Compound & Symmetry & Case & Theory & Remark & Calculated VBM–CBM gap [eV] & experiment \\
\hline
Ca₂AlNbO₆ & #225 & - & HSE06 hybrid DFT & - & 4.5 & - \\
Ba2Si5N8 & Pmn21 & - & HSE06 hybrid DFT & - & 4.1 & optical gap 4.0 eV (reflection spectrum) \\
CuAlOS & #129 & - & HSE06 hybrid DFT & - & 1.6 & - \\
K₂Ca₂(CO₃)₃ & #146 & - & HSE06 hybrid DFT & - & 6.8 & - \\
Bi₂₄NbAs₇S₄₈ & #1 & - & r²SCAN+rVV10 & - & 1.0 & - \\
NaTaN₂ & #122 & - & G0W0 with spin-orbit coupling & - & 4.0 & - \\
Ba₇TiO₂(O₂)₇ & #8 & - & DFT (PBEsol) & - & 2.5 & - \\
Mg2TaN3 & Cmc21 & - & HSE06 hybrid DFT & - & 4.2 & - \\
Mg₃₁AuC₄₈ & #8 & - & r2SCAN meta-GGA & - & 0.4 & - \\
Sc₆WO₁₂ & #148 & - & an optimally tuned hybrid with spin-orbit coupling & - & 5.3 & - \\
Al₂₇AsP₂₆ & #216 & - & B3LYP & - & 3.0 & - \\
In₂SnTe & #160 & - & HSE06 hybrid DFT & - & 0.0 & - \\
Pb₃TiO₅ & #1 & - & G0W0 with spin-orbit coupling & - & 3.8 & - \\
Rb₂(N₃)Br & #127 & - & an optimally tuned hybrid with spin-orbit coupling & - & 7.1 & - \\
NaNbO2 & P63/mmc & - & HSE06 hybrid DFT & - & 2.3 & - \\
Sr₂CuSn₆ & #38 & - & r2SCAN meta-GGA & - & 0.0 & - \\
CaTi₃O₇ & #62 & - & an optimally tuned hybrid & - & 5.9 & - \\
niningerite (magnesium sulfide) & - & - & GW (G0W0 from r²SCAN) & - & 4.9 & - \\
La₂InN & #63 & - & HSE06 hybrid DFT & - & 0.0 & - \\
kesterite Ag₂ZnGeS₄ & #82 & - & G0W0 with spin-orbit coupling & - & 2.2 & Ag2ZnGeS4 (tetragonal, I-42m): band gap 2.5 eV \\
KSbTeO₆ & #163 & - & HSE06 hybrid DFT & - & 4.7 & - \\
Ba₁₆Mn₇GaO₃₂ & #12 & - & r²SCAN+U & - & 0.0 & - \\
BiInS & #12 & - & G0W0 with spin-orbit coupling & - & 0.7 & - \\
CsNdS₂ & #166 & - & HSE06 hybrid DFT & 4f levels left out & 3.0 & - \\
Be₂Sn₂As₃P & #5 & - & HSE06 hybrid DFT & - & 1.4 & - \\
Y₃Si₆N₁₁ & #100 & - & HSE06 hybrid DFT & - & 4.3 & - \\
Bi₈VSb₇O₃₂ & #2 & start: HSE06 & G0W0 from HSE06 with spin-orbit coupling & - & 3.2 & - \\
CdAs2 & I4122 & - & HSE06+D3 & - & 0.9 & band gap 1.0 eV (approximate value, crystalline) \\
Ag₂HgGeTe₂Se₂ & #5 & - & G0W0 with spin-orbit coupling & - & 0.4 & - \\
ScVO₄ (scandium vanadate) & #63 & - & HSE06 hybrid DFT & - & 4.7 & ScVO4 (I41/amd): optical gap 3.49 eV (77 K, lowest band of the luminescence excitation spectrum) \\
Hf2Bi & C2/m & - & r2SCAN meta-GGA & - & 0.0 & - \\
LiCaAs & #216 & - & HSE06 hybrid DFT & - & 1.7 & - \\